[PBE+D3(BJ)] 2H-NbS2 [P6_3/mmc], 2D sheet, 2L: nearest-neighbor distance averaged over all atoms = 2.467 Å, thickness between the outermost atoms = 9.129 Å, average interlayer spacing = 5.994 Å
[GGA-PBE] InGaPSb [R3m]: lattice parameter a = 4.286 Å, lattice parameter c = 21.43 Å, mass per unit volume = 4.929 g/cc, nearest-neighbor distance averaged over all atoms = 2.594 Å, minimum nearest-neighbour distance = 2.558 Å
[r2SCAN+rVV10] LiAgCl2 [R3m], Te_Cl (next to 1 Ag and 3 Li), 1/14 substitution: cell spin magnetic moment = 1 μ_B, highest spin moment of any atom = 0.380 μ_B
[MACE-MPA-0 (machine-learned potential)] Ni2GeSi [Pmm2]: softest optical mode frequency at q = 0 (negative if unstable) = 117.2 cm^-1
[GGA-PBEsol] HfV3O8 [Pmmm]: lattice parameter a = 2.945 Å, lattice parameter b = 6.502 Å, lattice parameter c = 6.523 Å, mass per unit volume = 6.106 g/cc, nearest-neighbor distance averaged over all atoms = 1.929 Å, mean interatomic distance between vanadium and its 6 nearest neighbouring atoms = 1.940 Å
[GGA-PBEsol] InGaAl2O6 [R3], V_Ga[0], 40-atom supercell: average outward displacement of the defect's nearest neighbors = 0.176 Å, max. displacement of host atoms = 0.260 Å
[r²SCAN] GeSb2Te4 [R3m], sheet, 1 layer (remark: doubtful): IP = 5.20 eV
[DFT-LDA] WCr2Si6 [C222], (001) surface plane, thickness t = 12.8 Å (remark: doubtful): E_vac − E_F = 4.53 eV
[GGA-PBEsol] TiClF [P63/mmc], (11-20) surface, 4.0 Å film: magnetization M = 0.66 μ_B/atom
[r2SCAN+rVV10] C40 TaSi2, (0001) surface plane, thickness t = 6.6 Å: E_vac − E_F = 4.27 eV; vs lab value: TaSi2 (P6222): work function = 4.71 eV (298 K)
[DFT-LDA] ilmenite ZnSnO3, Ge_Sn, 1/8 substitution (remark: doubtful: it includes the strain energy of another functional's geometry): substitution energy E_sub = -0.47 eV
[MACE-MPA-0 (machine-learned potential)] InGaSb2 [Cm], Se_Sb (next to 1 Ga and 3 In), +2% (11-20) biaxial strain ({110} of the parent cubic lattice), 1 out of 18 replaced: substitution energy E_sub = -0.70 eV
[rev-vdW-DF2] MgScSe2I [I-4m2], (100) surface, 4.3 Å film: electron affinity (EA) = 3.62 eV
[DFT-LDA] Hg2ZnTeS2 [Cm], Hg_Te[0], 30-atom supercell: theoretical widest DOS gap near the Fermi level E_F = 0.374 eV, theoretical occupied-unoccupied gap = 0.000 eV
[r²SCAN] Cu6SeS5 [P3m1], V_Cu[0] (site 6 of 6), vs. pure elements, 36 atoms/cell: energy of formation = 0.97 eV
[HSE] moissanite-6H (SiC): theoretical widest DOS gap near the Fermi level E_F = 2.943 eV, theoretical occupied-unoccupied gap = 2.943 eV; vs lab value: band gap = 3.02 eV (6H, indirect)
[PET-OMAD-S (machine-learned potential)] SrSnP [P4/nmm], (100) surface plane, thickness t = 4.3 Å: surface energy = 0.69 J/m^2
[GGA-PBEsol] Fe2PtPd [Pmmm], (110) surface plane, thickness t = 4.3 Å: E_vac − E_F = 4.96 eV
[PBE+D3(BJ)] AgBiAsCl [R3m], sheet, 1 layer (remark: doubtful): IP = 3.96 eV
[r2SCAN+rVV10] ScAl3O6 [R3], neutral Sc vacancy, 40-atom cell, from the pure elements (remark: doubtful: it includes the strain energy of another functional's geometry): energy of formation = 13.52 eV
[r²SCAN] nickeline (NiAs) [P63/mmc], (10-10) surface, 12.5 Å film: surface energy = 0.91 J/m^2
[GGA-PBE] cubic SrTiO3 [Pm-3m], neutral Sr vacancy, 40-atom cell: theoretical widest DOS gap near the Fermi level E_F = 1.940 eV, theoretical occupied-unoccupied gap = 0.000 eV; vs lab value: undoped SrTiO3 (Pm-3m): band gap = 3.24 eV (powder, diffuse reflectance)
[GGA-PBE] In2AlAs3 [P3m1], V_As[0] (site 1 of 6), 48-atom supercell (remark: doubtful: the moment doesn't fit the electron count, so bands are partly filled on this k-mesh): cell spin magnetic moment = 0.778 μ_B, highest spin moment of any atom = 0.050 μ_B
[PBE+D3(BJ)] Ga4Se3Te3 [Cm]: formation enthalpy = -0.27 eV/atom
[GGA-PBEsol] cubic perovskite SrNbO3: mean atomic volume = 13.0 Å^3/atom; vs lab value: SrNbO3 (Pnma): volume = 13.07 Å³/atom (diffraction)
[rev-vdW-DF2] 1T-CrTe2 [P-3m1], sheet, 3 layers: density of states N(E) averaged over approximately E_F ± 0.2 eV = 0.556 states/eV per atom, spin polarisation in the vicinity of the Fermi level = 55.09 %, highest spin moment of any atom = 2.686 μ_B
[GGA-PBEsol] Ni3Sn2 [Pnma]: lattice parameter a = 7.060 Å, lattice parameter b = 5.147 Å, lattice parameter c = 8.069 Å, mass per unit volume = 9.367 g/cc, nearest-neighbor distance averaged over all atoms = 2.510 Å, minimum nearest-neighbour distance = 2.472 Å; vs lab value: a = 7.121, b = 5.193, c = 8.145 Å (powder XRD, on the paper's own axes)
[MACE-MPA-0 (machine-learned potential)] Pb3O4 [P4_2/mbc], V_O[0] (site 2 of 2), 28-atom supercell, O-rich conditions: energy of formation = 2.46 eV
[GGA-PBE] TaMoN2 [P3m1], V_Mo[0] (site 2 of 2), 32-atom supercell: average outward displacement of the defect's nearest neighbors = 0.025 Å, max. displacement of host atoms = 0.117 Å
[vdW-DF-C09] hexagonal diamond Sn, (0001) surface plane, 3.8 Å slab, dangling bonds saturated with H: theoretical band gap = 0.65 eV; vs lab value: bulk Sn (α, Fd-3m): band gap = 0.0 eV (0 K)
[GGA-PBEsol] FeRu3, (0001)-cut slab, roughly 8 Å in thickness, outermost Fe sites occupied by Rh (remark: doubtful): density of states N(E) averaged over approximately E_F ± 0.2 eV = 1.137 states/eV per atom
[GGA-PBE] ScTaB4 [Pmmm], Nb_Sc, 1/4 substitution: density of states N(E) averaged over approximately E_F ± 0.4 eV = 0.178 states/eV per atom